Computed values

formula & symmetry & system & functional & remark & result & observed \\
\hline
SrGa2O4 & Ama2 & neutral O interstitial, 42-atom cell & DFT-LDA & doubtful & calculated max. energy gap near E_F 1.569 eV & undoped SrGa2O4 (phase not stated): optical gap 4.7 eV (optical absorption) \\
Al7PAs6 & Cm & - & hybrid DFT (HSE06) & - & calculated max. energy gap near E_F 2.084 eV; calculated energy gap between occupied and unoccupied states 2.084 eV & - \\
GaAlBAs3 & Imm2 & neutral Al-on-Ga antisite defect (Al(Ga)), 54-atom simulation cell & PBEsol+D3(BJ) & - & calculated max. energy gap near E_F 0.658 eV; calculated energy gap between occupied and unoccupied states 0.658 eV & - \\
KAcCl4 & P4/mmm & neutral H interstitial, 24-atom cell & DFT (PBEsol) & - & calculated max. energy gap near E_F 3.105 eV; calculated energy gap between occupied and unoccupied states 3.105 eV & - \\
TiS3 & P21/m & - & DD-r²SCANH & - & calculated max. energy gap near E_F 1.071 eV; calculated energy gap between occupied and unoccupied states 1.071 eV & band gap 0.9 eV (77 K, photocurrent spectroscopy) \\
2H-copper aluminum dioxide & - & Mn at the Al position (Mn(Al)), 1 of 8 replaced & DFT (r2SCAN) & - & calculated max. energy gap near E_F 1.002 eV & - \\
InSbO3 & R3m & Pb at the Sb position (Pb(Sb)), 1 of 7 replaced & DD-r²SCANH & - & calculated max. energy gap near E_F 3.074 eV; calculated energy gap between occupied and unoccupied states 2.115 eV; net magnetic moment of the simulation cell (spin only) 1 μB; maximum local spin moment 0.157 μB & - \\
zinc orthosilicate-II & - & vanadium at the Si position, 1 of 4 replaced & r²SCAN+rVV10 & - & calculated max. energy gap near E_F 2.736 eV; calculated energy gap between occupied and unoccupied states 0.618 eV & undoped Zn2SiO4 (willemite, R-3): band gap 5.4 eV \\
CdHg2S3 & C2 & - & RS-DDH & - & calculated max. energy gap near E_F 2.258 eV; calculated energy gap between occupied and unoccupied states 2.258 eV & - \\
HP2-silicon(IV) sulfide & - & Au at the Si position (Au(Si)) (site 3 of 3), 1 of 12 replaced & r²SCAN+rVV10 & - & calculated max. energy gap near E_F 2.328 eV; calculated energy gap between occupied and unoccupied states 0.128 eV & - \\
MgAg2GeS4 & Pmn21 & - & hybrid DFT (HSE06) & - & calculated max. energy gap near E_F 2.253 eV; calculated energy gap between occupied and unoccupied states 2.253 eV & - \\
lutetium oxysulphide & P-3m1 & neutral O monovacancy (V(O)), 30-atom simulation cell & hybrid DFT (HSE06) & - & calculated max. energy gap near E_F 2.042 eV; calculated energy gap between occupied and unoccupied states 1.868 eV & Lu2O2S (P-3m1): optical gap 4.48 eV (at an unstated temperature, by diffuse reflectance, on a powder) \\
GaSeS & P1 & neutral Se monovacancy (V(Se)) (2-fold site), 36-atom simulation cell & DSH & - & calculated max. energy gap near E_F 1.910 eV; calculated energy gap between occupied and unoccupied states 1.910 eV & - \\
sodium trithiophosphate & Cmc21 & Se at the S position (Se(S)) (5-fold site), x_Se = 8.33% & PBE0-1/3 & - & calculated max. energy gap near E_F 5.217 eV; calculated energy gap between occupied and unoccupied states 5.217 eV & - \\
gallium monosulfide & R-3m & Pd at the S position (Pd(S)), 1 of 14 replaced & GW (G₀W₀@r²SCAN) & - & calculated max. energy gap near E_F 2.384 eV; calculated energy gap between occupied and unoccupied states 2.384 eV & GaS (3-layer polytype, R-3m): band gap 2.55 eV (film, room-temperature photoluminescence) \\
platinum dinitride & Pa-3 & Zr at the Pt position (Zr(Pt)), 1 of 8 replaced & PBE0 & - & calculated max. energy gap near E_F 2.296 eV; calculated energy gap between occupied and unoccupied states 2.296 eV & - \\
Zn2InPN4 & Pmn21 & Hg at the Zn position (Hg(Zn)), 1 of 8 replaced & DFT (r2SCAN) & - & calculated max. energy gap near E_F 1.436 eV; calculated energy gap between occupied and unoccupied states 1.436 eV & - \\
gallium mononitride & - & - & SCAN & - & calculated max. energy gap near E_F 2.232 eV; calculated energy gap between occupied and unoccupied states 2.232 eV & band gap 3.45 eV (wurtzite, 298 K) \\
Cu2ZnGeTe4 & I-4 & Ga at the Ge position (Ga(Ge)), 1 of 5 replaced & hybrid DFT (HSE06) & doubtful & calculated max. energy gap near E_F 0.582 eV; calculated energy gap between occupied and unoccupied states 0.000 eV & - \\
Sn3PtS4Se4 & P1 & neutral S monovacancy (V(S)) (site 2 of 4), 24-atom simulation cell & HSEsol & - & calculated max. energy gap near E_F 0.409 eV; calculated energy gap between occupied and unoccupied states 0.409 eV & - \\
chalcopyrite copper aluminium ditelluride & - & Sn at the Te position (Sn(Te)), 1 of 16 replaced & DFT (PBEsol) & - & calculated max. energy gap near E_F 0.658 eV; calculated energy gap between occupied and unoccupied states 0.000 eV & undoped CuAlTe2 (I-42d): band gap 2.06 eV (approximate) \\
KLaIn2Cl6 & R3 & neutral H interstitial (H(i)), 30-atom simulation cell & hybrid DFT (HSE06) & - & calculated max. energy gap near E_F 2.078 eV; calculated energy gap between occupied and unoccupied states 1.493 eV; net magnetic moment of the simulation cell (spin only) 1 μB & - \\
SrCu2Se2 & P-3m1 & neutral Sr vacancy, 45-atom cell & DFT-LDA & - & calculated max. energy gap near E_F 0.435 eV; calculated energy gap between occupied and unoccupied states 0.000 eV & - \\
W2SSeTe2 & P3m1 & neutral S-on-Se antisite defect (S(Se)), 24-atom simulation cell & GW (G₀W₀@HSE06) & - & calculated max. energy gap near E_F 0.978 eV; calculated energy gap between occupied and unoccupied states 0.978 eV & - \\
Li5NbO5 & C2/c & neutral O monovacancy (V(O)) (site 3 of 3), 44-atom simulation cell & r²SCAN+D3(BJ)-ATM & - & calculated max. energy gap near E_F 2.857 eV; calculated energy gap between occupied and unoccupied states 1.247 eV & - \\
CdZnS2 & Cm & - & HISS & - & calculated max. energy gap near E_F 3.036 eV; calculated energy gap between occupied and unoccupied states 3.036 eV & - \\
wolframite-type ScTaO4 & P2/c & Re substituting for Ta, 1 in 4 & hybrid DFT (HSE06) & - & calculated max. energy gap near E_F 2.001 eV; calculated energy gap between occupied and unoccupied states 1.801 eV; net magnetic moment of the simulation cell (spin only) 2 μB & - \\
Fr2TlTaO4 & Imm2 & S at the O position (S(O)) (5-fold site), x_S = 3.12% & hybrid DFT (HSE06) & - & calculated max. energy gap near E_F 4.551 eV; calculated energy gap between occupied and unoccupied states 4.551 eV & - \\
SrNiTeO6 & P312 & - & hybrid DFT (HSE06) & - & calculated max. energy gap near E_F 3.223 eV; calculated energy gap between occupied and unoccupied states 3.223 eV & - \\
RbPS3 & Immm & - & DFT-LDA & - & calculated max. energy gap near E_F 1.646 eV; calculated energy gap between occupied and unoccupied states 1.646 eV & - \\
Cd4Zn4SSe7 & Pm & Tl at the Cd position (Tl(Cd)) (site 4 of 4), 1 of 8 replaced & hybrid DFT (HSE06) & doubtful & calculated max. energy gap near E_F 0.926 eV; net magnetic moment of the simulation cell (spin only) 0.000 μB; maximum local spin moment 0.000 μB & - \\
SrBi2TiO6 & R3 & - & r²SCANh & - & calculated max. energy gap near E_F 4.004 eV; calculated energy gap between occupied and unoccupied states 4.004 eV & - \\